DFT results

## NH$_4$ReO$_4$ in I4$_1$/a, no. 88
PBE results
V/N: 12.5 Å³ per atom
experiment: volume = 11.19 Å³/atom (100 K, diffraction)

## Cs$_2$AcBr$_5$ in P2$_1$/m, no. 11
r2SCAN+rVV10 results
V/N: 43.0 Å³ per atom

## Mg$_7$NiO$_8$ in P4/mmm, no. 123
r2SCAN+U results
V/N: 9.3 Å³ per atom

## LaBiSb$_4$ in P2$_1$/m, no. 11
r2SCAN results
V/N: 32.5 Å³ per atom

## MgTiPt$_2$As$_2$ in I$\bar{4}$2d, no. 122
r2SCAN results
V/N: 18.1 Å³ per atom

## Li$_4$Ni$_3$Fe$_4$O$_{11}$ in Cm, no. 8
r2SCAN+U results
V/N: 9.1 Å³ per atom

## Li$_2$Ca$_3$Zn$_2$As$_4$ in P$\bar{3}$m1, no. 164
r2SCAN+rVV10 results
V/N: 20.5 Å³ per atom

## lithium monoboride in Fd$\bar{3}$m, no. 227
r2SCAN results
V/N: 7.0 Å³ per atom

## Zr$_6$CoAu in Pm$\bar{3}$, no. 200
r2SCAN results
V/N: 20.3 Å³ per atom

## YAgTe$_2$ in Fd$\bar{3}$m, no. 227
r2SCAN+rVV10 results
V/N: 28.8 Å³ per atom

## BaZrS3 in Cmc21
r2SCAN+rVV10 results
V/N: 25.3 Å³ per atom

## BeGa2S4 in P-42m
HSEsol results
V/N: 18.5 Å³ per atom

## LiV2F6 in P-31c
r2SCAN+rVV10 results
V/N: 10.7 Å³ per atom

## ordered K$_{0.2}$Na$_{0.8}$F in R$\bar{3}$m, no. 166
r2SCAN+U results
V/N: 13.3 Å³ per atom

## TlCuSe in P6$_3$/mmc, no. 194
r2SCAN+rVV10 results
V/N: 23.3 Å³ per atom

## Cs$_3$Ac$_2$Cl$_9$ in P321, no. 150
PBE results
V/N: 44.0 Å³ per atom